First-principles data

We ran GLLB-SC on WMoS2Se2 in P3m1 (at 1.5 GPa) and found that its theoretical VBM–CBM gap is 1.01 eV. As measured, WMoS2Se2 (alloy, P63/mmc) has an optical gap of 1.74 eV (nanostructure, UV-Vis absorbance).
We ran HSE06@PBE on ordered In₀.₇₅Al₀.₂₅N in Cm, monoclinic (+1.5% (001) biaxial strain) and found that its theoretical VBM–CBM gap is 1.30 eV.
We ran PBE on Li₂O₇PbSb₂ in I4/mmm, tetragonal and found that its theoretical VBM–CBM gap is 0.35 eV.
We ran RPBE on ordered Ta₀.₅Nb₀.₅Mo₃ in P4/mmm, tetragonal (cell parameters taken from TaNbCo₆) and found that its theoretical VBM–CBM gap is 0.00 eV.
When GeMoSi₅W₂ in Fmm2, orthorhombic is calculated with LDA, the theoretical VBM–CBM gap is 0.00 eV.
When ordered Mg₀.₅Cd₀.₅S in P3m1, trigonal is calculated with HSE06@PBE, the theoretical VBM–CBM gap is 2.83 eV.
When Y2Sc2InN5 in I4mm is calculated with r2SCAN, the theoretical VBM–CBM gap is 0.69 eV.
We ran PBEsol on BaLaFe2O6 in Fm-3m (spins alternating (111) planes) and found that its theoretical VBM–CBM gap is 0.00 eV.